First-principles data

Compound & Space group & System & Functional & Volume per atom [Å3/atom] & experiment \\
\hline
rock-salt GaTe & Fm-3m, cubic & at 4 GPa & r2SCAN & 23.6 & GaTe (C2/m) at ambient pressure: volume = 29.94 Å³/atom (diffraction) \\
BaAu2HfSe4 & I222, orthorhombic & - & r2SCAN & 29.2 & - \\
Mn2FePtNi8 & Cm, monoclinic & +1.6% biaxial strain in the (100) plane & r2SCAN & 11.8 & - \\
Pb6Se5Te & C2/m, monoclinic & at 2 GPa & SevenNet-0 (machine-learned potential) & 29.7 & - \\